Computed values

Measurements on unstrained NiPS3 (monoclinic layered, C2/m) find a band gap of 1.8 eV (single crystal, spectroscopic ellipsometry). HSEsol gives NiPS3 (nickel phosphorus trisulfide) [C2/m, no. 12] (+3% uniaxial strain along [100], other dimensions held) a computed E_gap of 2.68 eV.

PBEsol gives MnFe2Ni [P4/mmm] (-1.6% biaxial strain in the (001) plane) (remark: doubtful) a computed E_gap of 0.00 eV.